potassium titanium arsenide KTi₅As₆ (space group #166) by DFT-r2SCAN => bulk modulus 84 GPa
intermetallic Co₂FeTl (space group #63) by DFT-r2SCAN => mean surface energy of the equilibrium shape 1.09 J/m², flatness of the equilibrium shape 1.04, elongation of the equilibrium shape 1.44, sphericity of the equilibrium shape 0.92, formation energy of a 5 nm particle 0.436 eV per atom
MnCdZn₁₄Ge₁₆As₂₄P₈ (space group #1) by DFT-r2SCAN => formation energy -0.23 eV/atom
tantalum tungsten carbide Ta₂W₂C₃ (space group #139) by DFT-r2SCAN => magnetic moment 0.00 μB/atom
CuMgZnAlSe₄ (space group #82) by DFT-r2SCAN => shear modulus 26 GPa, Young's modulus 69 GPa
CoBO3 (space group R-3c) by DFT-r2SCAN => density 5.01 g/cm³, energy above competing phases 42 meV/atom, cohesive energy 5.78 eV/atom
CuMoO4 (space group Imma) by r2SCAN+U+rVV10 => magnetic moment 0.00 μB/atom
intermetallic Co₃₉Ni₄₀ (space group #87) by DFT-r2SCAN => bulk modulus 218 GPa
sodium copper hafnium selenide NaCuHfSe₃ (space group #11) by DFT-r2SCAN => volume 22.3 Å³/atom [experimental value: NaCuHfSe3 (Pnma): volume = 22.00 Å³/atom (diffraction)]
scandium platinum germanide Sc₁₆Pt₇Ge₈ (space group #6) by DFT-r2SCAN (remark: the magnetic order is undecided) => magnetic moment 0.04 μB/atom
thorium iron germanide ThFeGe₂ (space group #11), (112̄) face by DFT-r2SCAN => work function 3.97 eV
titanium carbide Ti₆C₅ (space group #12) by DFT-r2SCAN => density 4.72 g/cm³, energy above competing phases -23 meV/atom, cohesive energy 7.00 eV/atom, states at Fermi level 0.27 per eV per atom